Simulation summary

* K2EuSiSe5 (P21/c): BLYP total magnetic moment per atom 0.8 μB per atom
* CdCl2-type cobalt chloride (R-3m): vdW-DF3-opt2 (remark: in its own antiferromagnetic order) total magnetic moment per atom 0.0 μB per atom
* magnesium chromite (Cmcm): optB88-vdW (remark: in its own antiferromagnetic order) total magnetic moment per atom 0.0 μB per atom
* Th7Rh3 intermetallic (P6_3mc): PBE0 total magnetic moment per atom 0.0 μB per atom
* chromium(III) sulfate (R-3): vdW-DF-cx (remark: in its own antiferromagnetic order) total magnetic moment per atom 0.0 μB per atom
* BaMnF4 (Cmc21): r²SCAN+D4 (remark: in its own antiferromagnetic order) total magnetic moment per atom 0.0 μB per atom
* manganese orthosilicate olivine: MS2 (remark: in its own antiferromagnetic order) total magnetic moment per atom 0.0 μB per atom
* fcc Ir (Fm-3m): HSEsol total magnetic moment per atom 0.0 μB per atom
* CoGa3 intermetallic (P4_2/mnm): vdW-DF3-opt2 total magnetic moment per atom 0.0 μB per atom
* BaMn2As2 (I4/mmm): PBE0 (remark: in its own antiferromagnetic order) total magnetic moment per atom 0.0 μB per atom
* nine-layer rhombohedral barium ruthenate: HSE06+D3 (remark: in its own antiferromagnetic order) total magnetic moment per atom 0.0 μB per atom [experiment: BaRuO3 (3C cubic perovskite, Pm-3m): saturation moment per atom 0.16 μB]
* LaV2Al20 intermetallic (Fd-3m): revPBE total magnetic moment per atom 0.0 μB per atom
* yttrium iron boride Y2Fe14B (P4_2/mnm): revPBE+D3 total magnetic moment per atom 1.8 μB per atom [experiment: saturation moment per atom 1.79 μB (tetragonal R2Fe14B, 77 K)]
* diiron arsenide (P4/nmm): DFT-LDA (remark: in its own antiferromagnetic order) total magnetic moment per atom 0.0 μB per atom
* ytterbium iron oxide YbFe2O4 (R-3m): DFT (PBE) total magnetic moment per atom 0.1 μB per atom
* NaCl-type samarium monotelluride, valence configuration includes 4f: r²SCANh total magnetic moment per atom 3.0 μB per atom